Task: estimate the PET-OMat-S (machine-learned potential) result for TiSn3C4 (space group R3m).
Answer: lowest zone-center optical phonon frequency (negative if imaginary) 68.69 cm⁻¹

Task: estimate the PET-OMAD-S (machine-learned potential) result for CsLiS (space group P63/mmc).
Answer: formation energy per atom -1.17 eV atom⁻¹

Task: estimate the DFT (r2SCAN) result for KAsO3 (potassium metaarsenate) (space group R-3).
Answer: atomic volume 13.1 Å³ per atom
In experiments on KAsO3 (P21/c), the volume is 17.18 Å³/atom (100 K, diffraction).

Q: What does DFT (r2SCAN) give for Hf3TiC4 (space group Pmmm)?
A: The formation energy per atom is -1.11 eV atom⁻¹.